r2SCAN+D3(BJ) run on rhombohedral Li5H4F in R-3m finished: theoretical smallest direct gap = 4.313 eV
DFT-PBEsol run on trigonal GaAl5N5Sb in P3m1 finished: density of states within about 0.4 eV of the Fermi level = 0.088 states/eV per atom
rev-vdW-DF2 run on tetragonal BeTe in P4/nmm (remark: without LO-TO splitting) finished: highest zone-center phonon frequency = 540 cm⁻¹ [observed: BeTe (F-43m): highest zone-centre phonon = 461 cm⁻¹ (film, Raman scattering)]
rMS-RPBEl run on tetragonal TiNiSi in P4/nmm, using the ZrNiSi cell parameters finished: density of states within about 0.2 eV of the Fermi level = 0.603 states/eV per atom